DFT results

TiMoSi4 in Amm2, +1.6% uniaxial strain along [100] | PBEsol | lattice parameter a 3.631 Å | lattice constant b 3.435 Å | c-axis lattice parameter 13.29 Å | crystal density 5.132 g/cm³ | mean NN distance 2.499 Å | distance from silicon to the closest atom in its first coordination shell 2.426 Å
Sc2In2GaN5 in R3m | LDA | lattice parameter a 3.177 Å | c-axis lattice parameter 38.16 Å | crystal density 6.859 g/cm³ | mean NN distance 2.212 Å | distance from indium to the closest atom in its first coordination shell 2.282 Å | distance from In to its farthest first-shell neighbor 2.301 Å
LaAsTe3 in P2_1/m | PBE | lattice parameter a 6.036 Å | lattice constant b 7.298 Å | c-axis lattice parameter 7.284 Å | crystal density 6.348 g/cm³ | mean NN distance 2.769 Å | angle β between the conventional lattice vectors a and c 103.4 °
ordered Ta0.5Nb0.5Re in C2/m | r2SCAN | lattice parameter a 5.552 Å | lattice constant b 8.930 Å | c-axis lattice parameter 2.773 Å | crystal density 16.62 g/cm³ | mean NN distance 2.741 Å | angle β between the conventional lattice vectors a and c 110.0 °
magnesium titanium trioxide in Pm-3m, at 8 GPa | r2SCAN | lattice parameter a 3.763 Å | crystal density 3.745 g/cm³ | mean NN distance 2.037 Å | mean distance d_avg of the 12 nearest atoms from the Mg site 2.661 Å [measured: MgTiO3 (geikielite, R-3) at ambient pressure: density 3.895 g/cm³]
Fe2CoPt in Amm2, +3% uniaxial strain along [001] | PBE | lattice parameter a 6.973 Å | lattice constant b 3.837 Å | c-axis lattice parameter 11.54 Å | crystal density 11.80 g/cm³ | mean NN distance 2.534 Å | distance from cobalt to the closest atom in its first coordination shell 2.480 Å
CoIn3 in P4_2/mnm | PBEsol | lattice parameter a 6.759 Å | c-axis lattice parameter 6.999 Å | crystal density 8.381 g/cm³ | mean NN distance 2.580 Å [measured: a = 6.828, c = 7.091 Å (single crystal, single-crystal XRD)]
AuAgSn8 in C222, -1.5% biaxial strain in the (001) plane | PBEsol | lattice parameter a 6.408 Å | lattice constant b 11.51 Å | c-axis lattice parameter 6.667 Å | crystal density 8.472 g/cm³ | mean NN distance 2.857 Å | distance from silver to the closest atom in its first coordination shell 2.860 Å
ordered Cd0.25Zn0.75Te in P3m1 | PBEsol | lattice parameter a 4.348 Å | c-axis lattice parameter 14.39 Å | crystal density 5.771 g/cm³ | mean NN distance 2.651 Å | distance from zinc to the closest atom in its first coordination shell 2.626 Å | distance from Zn to its farthest first-shell neighbor 2.653 Å
ordered Sn0.5Ge0.25Si0.25 in R3m, +2.4% uniaxial strain along [11-20] | PBE | lattice parameter a 4.306 Å | c-axis lattice parameter 21.54 Å | crystal density 4.794 g/cm³ | mean NN distance 2.613 Å | distance from germanium to the closest atom in its first coordination shell 2.574 Å | distance from Ge to its farthest first-shell neighbor 2.686 Å
ordered Ta1.5Nb1.5CN2 in Cm, +1% biaxial strain in the (001) plane | PBEsol | lattice parameter a 12.21 Å | lattice constant b 3.027 Å | c-axis lattice parameter 7.472 Å | crystal density 11.64 g/cm³ | mean NN distance 2.186 Å | distance from carbon to the closest atom in its first coordination shell 2.172 Å
zinc tantalate in C2/m, at 5 GPa | PBEsol | lattice parameter a 9.712 Å | lattice constant b 3.743 Å | c-axis lattice parameter 6.394 Å | crystal density 8.225 g/cm³ | mean NN distance 1.871 Å | distance from zinc to the closest atom in its first coordination shell 1.914 Å
θ-tantalum(III) nitride | PBEsol | lattice parameter a 2.924 Å | c-axis lattice parameter 2.871 Å | crystal density 15.23 g/cm³ | mean NN distance 2.216 Å [measured: a = 2.936, c = 2.886 Å (WC type); TaN (hexagonal, P-62m): density 14.36 g/cm³ (theoretical density)]
CuZn in R-3m | PBEsol | lattice parameter a 2.629 Å | c-axis lattice parameter 12.45 Å | crystal density 8.617 g/cm³ | mean NN distance 2.571 Å [measured: CuZn (zhanghengite, Pm-3m): density 8.32 g/cm³ (calculated from X-ray cell)]
ordered WS0.25Se1.75 in P3m1, +2.4% uniaxial strain along [1-100] | PBE+D3(BJ) | lattice parameter a 3.320 Å | c-axis lattice parameter 25.32 Å | crystal density 9.201 g/cm³ | mean NN distance 2.516 Å | distance from selenium to the closest atom in its first coordination shell 2.533 Å | distance from Se to its farthest first-shell neighbor 2.559 Å
AlCoPtNi in Pmmm, -2% uniaxial strain along [001] | PBEsol | lattice parameter a 3.657 Å | lattice constant b 3.682 Å | c-axis lattice parameter 3.630 Å | crystal density 11.54 g/cm³ | mean NN distance 2.576 Å | distance from aluminum to the closest atom in its first coordination shell 2.576 Å
ordered GeS0.25Se0.75 in Pm, -1% biaxial strain in the (001) plane | rev-vdW-DF2 | lattice parameter a 4.327 Å | lattice constant b 3.801 Å | c-axis lattice parameter 10.92 Å | crystal density 5.174 g/cm³ | mean NN distance 2.539 Å | distance from germanium to the closest atom in its first coordination shell 2.439 Å
LaLuB6C6 in R3m | PBEsol | lattice parameter a 6.079 Å | c-axis lattice parameter 12.55 Å | crystal density 5.589 g/cm³ | mean NN distance 1.659 Å
ordered W0.75Mo0.25Si2 in P2/m | PBEsol | lattice parameter a 4.517 Å | lattice constant b 4.529 Å | c-axis lattice parameter 7.835 Å | crystal density 9.034 g/cm³ | mean NN distance 2.591 Å | angle β between the conventional lattice vectors a and c 90.14 °
ordered Ta0.5Nb0.5P in Pc, -3% biaxial strain in the (001) plane | PBEsol | lattice parameter a 4.547 Å | lattice constant b 4.547 Å | c-axis lattice parameter 6.240 Å | crystal density 9.281 g/cm³ | mean NN distance 2.481 Å | distance from phosphorus to the closest atom in its first coordination shell 2.480 Å
WGeSi in Cm, +3% uniaxial strain along [010] | LDA | lattice parameter a 12.09 Å | lattice constant b 4.715 Å | c-axis lattice parameter 4.563 Å | crystal density 11.10 g/cm³ | mean NN distance 2.584 Å | distance from tungsten to the closest atom in its first coordination shell 2.544 Å
AlCu in P-1, -2% uniaxial strain along [001] | r2SCAN | lattice parameter a 4.070 Å | lattice constant b 6.340 Å | c-axis lattice parameter 6.206 Å | crystal density 5.546 g/cm³ | mean NN distance 2.430 Å | distance from aluminum to the closest atom in its first coordination shell 2.368 Å [measured: unstrained AlCu (body-centered orthorhombic): density 5.13 g/cm³]
rutile-type iridium(IV) oxide | PBE | lattice parameter a 4.524 Å | c-axis lattice parameter 3.177 Å | crystal density 11.45 g/cm³ | mean NN distance 1.973 Å [measured: a = 4.498, c = 3.154 Å (tetragonal), density 11.7 g/cm³ (tetragonal, 298 K)]
lead zirconium oxide in P4mm | PBEsol | lattice parameter a 4.114 Å | c-axis lattice parameter 4.251 Å | crystal density 7.997 g/cm³ | mean NN distance 2.132 Å | distance from zirconium to the closest atom in its first coordination shell 1.972 Å | distance from Zr to its farthest first-shell neighbor 2.279 Å [measured: PbZrO3 (Pbam): density 8.3 g/cm³]
KNi2PBr in I4mm | PBE | lattice parameter a 3.681 Å | c-axis lattice parameter 15.11 Å | crystal density 4.336 g/cm³ | mean NN distance 2.550 Å | distance from nickel to the closest atom in its first coordination shell 2.189 Å | distance from Ni to its farthest first-shell neighbor 2.189 Å
PdPt2Te3 in Cmc2_1, -2% biaxial strain in the (001) plane | PBE | lattice parameter a 4.172 Å | lattice constant b 21.79 Å | c-axis lattice parameter 5.816 Å | crystal density 11.05 g/cm³ | mean NN distance 2.783 Å | distance from palladium to the closest atom in its first coordination shell 2.785 Å
V3C2F in P-4m2, +2.4% biaxial strain in the (001) plane | PBE | lattice parameter a 2.844 Å | c-axis lattice parameter 7.942 Å | crystal density 5.063 g/cm³ | mean NN distance 2.118 Å | distance from vanadium to the closest atom in its first coordination shell 2.058 Å | distance from V to its farthest first-shell neighbor 2.233 Å
TiWRh3Co3 in P-4m2 | PBE | lattice parameter a 3.711 Å | c-axis lattice parameter 7.535 Å | crystal density 11.47 g/cm³ | mean NN distance 2.592 Å
RhCo4Ni2 in R3m, +3% biaxial strain in the (0001) plane | PBE | lattice parameter a 2.625 Å | c-axis lattice parameter 42.39 Å | crystal density 8.983 g/cm³ | mean NN distance 2.497 Å | distance from rhodium to the closest atom in its first coordination shell 2.614 Å | distance from Rh to its farthest first-shell neighbor 2.629 Å
TiAuCu2 in P4/mmm, -1% biaxial strain in the (001) plane | PBEsol | lattice parameter a 3.113 Å | c-axis lattice parameter 5.760 Å | crystal density 11.07 g/cm³ | mean NN distance 2.622 Å | distance from titanium to the closest atom in its first coordination shell 2.614 Å | distance from Ti to its farthest first-shell neighbor 3.113 Å
ReSTe in R3m, -1% biaxial strain in the (0001) plane | r2SCAN+D3(BJ) | lattice parameter a 3.246 Å | c-axis lattice parameter 20.15 Å | crystal density 9.368 g/cm³ | mean NN distance 2.493 Å | distance from rhenium to the closest atom in its first coordination shell 2.353 Å | distance from Re to its farthest first-shell neighbor 2.353 Å
ordered InP0.4As0.4Sb0.2 in R3m | PBE | lattice parameter a 4.371 Å | c-axis lattice parameter 53.72 Å | crystal density 5.087 g/cm³ | mean NN distance 2.642 Å